DFT results

MnCo2Ga8 (Cmmm), (110) surface plane, film thickness 19.2 Å by DFT (r2SCAN) (remark: doubtful) → E_vac − EF 4.47 eV
ScCo2Sn (P4/mmm) by r2SCAN+rVV10 → cell volume per atom 14.8 Å³ per atom; vs expt.: ScCo2Sn (Fm-3m): volume = 14.81 Å³/atom (diffraction)
Pb7SeTe6 (I4/mmm), neutral Pb vacancy (site 3 of 4), 28-atom cell, from the pure elements by DFT-PBEsol → formation enthalpy 1.82 eV
Ga6P4AsSb (P3m1), neutral As-on-P antisite (site 3 of 4), supercell size: 36 atoms by DFT (r2SCAN) → mean outward NN displacement Δr around the defect 0.061 Å, max. displacement of host atoms 0.061 Å
InNiSb (F-43m), (110) surface plane, film thickness 6.6 Å by DFT (r2SCAN) → mean NN distance 2.625 Å, film thickness measured between the outermost atomic centers 4.621 Å, smallest interatomic separation 2.543 Å
V2FePt6 (P-62m) by mBEEF (remark: not the ground state; doubtful) → electronic DOS in a window of about ±0.2 eV centered on the Fermi energy 0.657 states/eV per atom, spin polarisation in the vicinity of the Fermi level -7.93 %, highest spin magnetic moment among all atomic sites 3.247 μ_B
AgBi2Se3Cl (P21/m), S replacing Cl, 1 out of 4 by hybrid DFT (HSE06) → calculated widest gap in the density of states around EF 1.181 eV, calculated energy separation between the highest filled and lowest empty states 0.000 eV
Zn5SSe2Te2 (I-4m2) by PET-OMAD-S (machine-learned potential) → formation energy -0.57 eV per atom
Zr3Co8Ni (Cm), neutral Zr-on-Co antisite (site 1 of 4), 36-site supercell, all Δμ = 0 relative to the elemental phases by PET-OMat-S (machine-learned potential) → formation enthalpy 0.66 eV
SrCu (R-3m), (11-20) surface plane, film thickness 4.3 Å by optB88-vdW → calculated energy band gap 0.00 eV
La3Rh2CuIn3 (P-62m), (10-10) surface plane, film thickness 19.5 Å by DFT (r2SCAN) → mean NN distance 2.866 Å, film thickness measured between the outermost atomic centers 18.44 Å, smallest interatomic separation 2.722 Å
Sn2S3Te (C2/m), two-dimensional crystal, 1-layer by HSE03 → E_vac − E_CBM 5.17 eV
LaIr2SnSb (P4/nmm), (100) surface plane, film thickness 6.6 Å by DFT-PBEsol → calculated energy band gap 0.00 eV
Np2NSb (R-3m) by hybrid DFT (HSE06) → net spin moment 2.13 Bohr magnetons per atom
CsRbTl2I4 (P2/m), Sr replacing Cs, 1 out of 4 by BEEF-vdW (remark: doubtful: the moment doesn't fit the electron count, so bands are partly filled on this k-mesh) → calculated widest gap in the density of states around EF 2.950 eV, calculated energy separation between the highest filled and lowest empty states 0.000 eV
In2AlNAs2 (P3m1), (11-20) surface, 7.9 Å film by DFT (r2SCAN) → mean NN distance 2.283 Å, film thickness measured between the outermost atomic centers 7.107 Å, smallest interatomic separation 2.082 Å
PdSnS4 (C2/m), neutral Sn-on-Pd antisite, supercell size: 36 atoms by optB88-vdW → calculated widest gap in the density of states around EF 0.693 eV, calculated energy separation between the highest filled and lowest empty states 0.693 eV
TiSn3S6Se2 (R-3m), Te replacing Se, 1 out of 4 by DFT (r2SCAN) → onset energy of strong light absorption (abs. coeff. 10/μm) 1.293 eV, power reflection coefficient at 589 nm 29.79 %, n at 589 nm 3.129, absorption index k at 589 nm 0.882, n at 193 nm 1.947, absorption index k at 193 nm 2.125
Hf3GeO8 (I-42m), Lu replacing Hf (8-fold site), 1 out of 12 by r2SCAN+D3(BJ) → energy of substitution 2.63 eV
Be4SbAsN6 (Cm) by PET-OMat-S (machine-learned potential) → S-wave velocity of the polycrystalline material 5.218 km/s, Debye temperature from elastic constants 814.0 K
Cd3Hg3S2Te4 (Pm), neutral Cd monovacancy (next to 4 Te), supercell size: 24 atoms by DFT (r2SCAN) → mean outward NN displacement Δr around the defect -0.273 Å, max. displacement of host atoms 0.307 Å
Zr2CoNiSb2 (I-42d), (110) surface, 8.5 Å film by DFT (LDA) (remark: doubtful: it includes the strain energy of another functional's geometry) → γ_surf 1.64 J m⁻²
Sn3Si6C (Imm2) by DFT (r2SCAN) → cell volume per atom 21.8 Å³ per atom
FeMnPtPd2Ni3 (Pm) by hybrid DFT (HSE06) (remark: doubtful: the cell isn't fully relaxed) → formation energy -0.29 eV per atom
MgAl2O4 (Cmcm), Na replacing Al, 1 out of 12 by hybrid DFT (HSE06) → calculated widest gap in the density of states around EF 5.577 eV, calculated energy separation between the highest filled and lowest empty states 0.969 eV, total spin moment per cell 2 μ_B, highest spin magnetic moment among all atomic sites 0.610 μ_B
FePd2Au (P4/mmm), (110) surface plane, film thickness 3.9 Å by PBEsol+SOC → calculated energy band gap 0.00 eV
TaSnSe2 (P-6m2), (11-20) surface plane, film thickness 8.5 Å by DFT (r2SCAN) → electronic DOS in a window of about ±0.2 eV centered on the Fermi energy 0.338 states/eV per atom
Nb4VMn5 (P4/mmm) by hybrid DFT (HSE06) (remark: doubtful: it includes the strain energy of another functional's geometry) → formation energy 0.54 eV per atom
Chevrel-phase SrMo6Se8 by r2SCAN+SOC → electronic DOS in a window of about ±0.4 eV centered on the Fermi energy 0.378 states/eV per atom
RuPS (P21/c), (001) surface plane, film thickness 10.8 Å by HISS → calculated energy band gap 1.07 eV
Ta3VW2 (P4/mmm) by PET-OMat-S (machine-learned potential) → elastic stiffness coefficient c44 40.73 GPa, Poisson's ratio from the Hill-averaged bulk and shear moduli 0.392, speed of sound (longitudinal, polycrystalline) 4.186 km/s, S-wave velocity of the polycrystalline material 1.768 km/s, Debye temperature from elastic constants 232.7 K
Mo6BiSe8 (R-3) by r2SCAN+SOC → electronic DOS in a window of about ±0.4 eV centered on the Fermi energy 0.439 states/eV per atom